Calculated properties

With DFT (PBEsol), we obtain for CoCdF₄ [Cmmm, #65] (collinear AFM, moments changing sign from one (001) plane to the next) a magnetic moment per atom of 0.00 μB per atom.
Measurements on unstrained TlAlF4 (P4/mmm) find a volume of 14.23 Å³/atom (diffraction). With PET-OMAD-S (machine-learned potential), we obtain for TlAlF4 [P4/mmm] (+3% uniaxial strain along [001]) a V/N of 14.4 Å3/atom.